1. ScAg3As2O8 [C2/m, monoclinic], (100)-plane biaxial strain: +2.4%: PBEsol energy relative to the unstrained cell 4.925 meV/atom, mean in-plane stress, positive in tension 2.646 GPa
2. ZrCu3S4 [P-43m]: LDA density of states within about 0.2 eV of the Fermi level 0.942 states/eV per atom
3. Pt2TaS6 [C2/m], on the lattice of Zr2TaS6: r²SCAN+rVV10 calculated band gap 0.00 eV
4. intermetallic ZrAu4 [I4/m, tetragonal]: PET-OMAD-S (machine-learned potential) (remark: without LO-TO splitting) top optical phonon 176 cm⁻¹
5. O3-NaRhO2: WC (remark: doubtful: it includes the strain energy of another functional's geometry) energy of formation -1.14 eV per atom
6. intermetallic Ta4FeCu3 [Pmmm, orthorhombic]: r2SCAN density of states within about 0.2 eV of the Fermi level 0.611 states/eV per atom, spin polarisation near the Fermi level 39.16 %, largest spin moment on one atom 1.731 μB
7. intermetallic MgY2Ni9 [R3m, rhombohedral], +1.5% biaxial (10-10) strain at constant perpendicular cell length: r2SCAN (remark: doubtful) energy relative to the unstrained cell 6.118 meV/atom, mean in-plane stress, positive in tension 4.646 GPa
8. Rb2Ag2ZrSe4 [C222]: PET-MAD-S 1.6 (machine-learned potential) bulk modulus 22 GPa
9. Sr2HfAsO6 [P21/c, monoclinic]: r2SCAN volume 12.9 Å³ per atom
10. AsInO3 [Pnma]: SevenNet-l3i5 (machine-learned potential) shear modulus (Hill average) 44.85 GPa, Young's modulus (Hill average) 117.1 GPa, Poisson's ratio (Hill average) 0.305, longitudinal speed of sound in a polycrystal 5.116 km/s, transverse speed of sound in a polycrystal 2.709 km/s, elastic Debye temperature 384.2 K
11. intermetallic Ta3Nb2Ru3 [Cmmm, orthorhombic]: PET-OMat-S (machine-learned potential) bulk modulus 224 GPa
12. SrCuGe3 [I4mm]: HSE06 density of states within about 0.2 eV of the Fermi level 0.192 states/eV per atom
13. intermetallic Pt2Ni3CuAl6 [Amm2, orthorhombic]: r2SCAN calculated band gap 0.00 eV
14. intermetallic Co7Al2 [P-3m1, trigonal], nonmagnetic calculation: PBEsol volume 10.6 Å³ per atom
15. zirconium manganese germanide (ZrMnGe) [I4/mmm, tetragonal], +0.75% uniaxial deformation along [001]: PBEsol energy relative to the unstrained cell 0.480 meV/atom, uniaxial stress, positive in tension 1.567 GPa
16. intermetallic Sc4CoPt3 [Pmm2, orthorhombic]: PBEsol (remark: doubtful) largest spin moment on one atom 0.266 μB
17. Al4Zr2C5 [R-3m], -1.5% biaxial strain in the (10-10) plane: r2SCAN volume 11.7 Å³ per atom [lab value: unstrained Al4Zr2C5 (R3m): volume 11.86 Å³/atom (diffraction)]
18. intermetallic MnNi3Co2 [Amm2, orthorhombic]: r2SCAN density of states within about 0.2 eV of the Fermi level 0.641 states/eV per atom, spin polarisation near the Fermi level -56.12 %, largest spin moment on one atom 3.516 μB
19. C6H4BCl3N2Se [C2/m, monoclinic], at p = 4.5 GPa: r²SCAN+D3(BJ) (remark: without LO-TO splitting) top optical phonon 3289 cm⁻¹
20. Bi2O2Se [I4/mmm, tetragonal]: vdW-DF2 (remark: doubtful: the gap is so narrow that the bands may be inverted) hole mass (harmonic mean over directions) 0.545 m_e [lab value: hole mass 2.41 m_e (single crystal, longitudinal, ARPES)]
21. SrIrPd [Imma]: AM05 density of states within about 0.2 eV of the Fermi level 0.597 states/eV per atom
22. cesium zinc iridium chloride (CsZnIrCl6) [P312, trigonal]: SevenNet-l3i5+D3(BJ) (machine-learned potential) lowest optical phonon at the zone centre (negative if imaginary) 37.43 cm⁻¹
23. hafnium zirconium tin oxide (HfZrSnO6) [I4mm, tetragonal]: r2SCAN density 8.226 g/cm³, mean distance to the nearest neighbour 2.192 Å, lattice constant a 3.586 Å, lattice constant c 15.21 Å, mean distance from the Sn site to its 8 nearest neighbours 2.197 Å
24. cobalt mercury fluoride (CoHgF2) [R-3m, rhombohedral], magnetic configuration: parallel: vdW-DF2 calculated band gap 0.00 eV
25. Al2Ga4SbPAs4 [Cm, monoclinic]: PBEsol calculated smallest direct gap 0.585 eV
26. intermetallic Ti3Sn [Pm-3m, cubic], (001)-plane biaxial strain: -0.8%: HSE12s volume 17.8 Å³ per atom
27. intermetallic Hf2Pt2GaBi [P-4m2, tetragonal]: PET-OMat-S+D3(BJ) (machine-learned potential) shear modulus (Hill average) 58.30 GPa, Young's modulus (Hill average) 154.7 GPa, elastic constant C11 231.0 GPa, elastic constant C12 99.23 GPa, elastic constant C13 115.2 GPa, elastic constant C33 217.9 GPa
28. intermetallic Ni3Cd [I4/mmm, tetragonal]: PBEsol+DMFT calculated band gap 0.00 eV
29. tantalum manganese boride (TaMn2B) [Cmcm, orthorhombic]: LDA calculated band gap 0.00 eV
30. In4SnTe4 [Pa-3]: PET-MAD-S 1.6 (machine-learned potential) bulk modulus 26 GPa
31. intermetallic Sr2Pd3ZnGa4 [P-4m2, tetragonal]: AM05 (remark: doubtful: it includes the strain energy of another functional's geometry) energy of formation -0.60 eV per atom
32. GaB4P5 [R3m, rhombohedral], (0001)-plane biaxial strain: -1.5%: PET-OMat-S (machine-learned potential) volume 12.9 Å³ per atom